Formula & Symmetry & Case & measured & Functional & Remark & Result \\
\hline
O3-NaScO2 & R-3m & -1% biaxial strain in the (0001) plane & - & PET-OMat-S (machine-learned potential) & - & mean phonon thermal conductivity κ$_{ph}$ at a temperature of 300 K 11.13 W/(m·K); κ$_L$ (⊥ c, 300 K) 13.79 W/(m·K); c-axis κ$_{lat}$ at room temperature 5.811 W/(m·K); average lattice thermal conductivity of the isotopically pure crystal at room temperature 11.14 W/(m·K) \\
NaSrP (sodium strontium phosphide) & P$\bar{6}$2m, no. 189 & - & - & PET-MAD-S 1.6 (machine-learned potential) & - & mean phonon thermal conductivity κ$_{ph}$ at a temperature of 300 K 3.011 W/(m·K); κ$_L$ (⊥ c, 300 K) 2.756 W/(m·K); c-axis κ$_{lat}$ at room temperature 3.523 W/(m·K); average lattice thermal conductivity of the isotopically pure crystal at room temperature 3.015 W/(m·K) \\
delafossite LaCuO$_2$ & - & - & - & PBEsol & doubtful & mean phonon thermal conductivity κ$_{ph}$ at a temperature of 300 K 14.48 W/(m·K); c-axis κ$_{lat}$ at room temperature 18.42 W/(m·K); average lattice thermal conductivity of the isotopically pure crystal at room temperature 14.54 W/(m·K) \\
BeZn$_2$S$_2$Se & P3m1, no. 156 & - & - & PBEsol & doubtful & mean phonon thermal conductivity κ$_{ph}$ at a temperature of 300 K 11.74 W/(m·K); κ$_L$ (⊥ c, 300 K) 12.81 W/(m·K); c-axis κ$_{lat}$ at room temperature 9.598 W/(m·K); average lattice thermal conductivity of the isotopically pure crystal at room temperature 12.21 W/(m·K) \\
CdMgSSe & P3m1, no. 156 & - & - & PET-OMat-S (machine-learned potential) & - & mean phonon thermal conductivity κ$_{ph}$ at a temperature of 300 K 9.635 W/(m·K); κ$_L$ (⊥ c, 300 K) 10.00 W/(m·K); c-axis κ$_{lat}$ at room temperature 8.903 W/(m·K); average lattice thermal conductivity of the isotopically pure crystal at room temperature 9.943 W/(m·K) \\
zinc-blende gallium phosphide & - & - & thermal conductivity = 110 W/(m K) (300 K) & PBEsol & - & mean phonon thermal conductivity κ$_{ph}$ at a temperature of 300 K 101.1 W/(m·K); average lattice thermal conductivity of the isotopically pure crystal at room temperature 112.6 W/(m·K) \\
K2PdC2 & P-3m1 & +0.5% uniaxial strain along [0001] & - & PBEsol & doubtful & mean phonon thermal conductivity κ$_{ph}$ at a temperature of 300 K 6.713 W/(m·K); c-axis κ$_{lat}$ at room temperature 16.32 W/(m·K); average lattice thermal conductivity of the isotopically pure crystal at room temperature 6.873 W/(m·K) \\
ScGaN2 & P-4m2 & - & - & PET-OMat-S (machine-learned potential) & - & mean phonon thermal conductivity κ$_{ph}$ at a temperature of 300 K 48.74 W/(m·K); κ$_L$ (⊥ c, 300 K) 55.18 W/(m·K); c-axis κ$_{lat}$ at room temperature 35.85 W/(m·K); average lattice thermal conductivity of the isotopically pure crystal at room temperature 50.01 W/(m·K) \\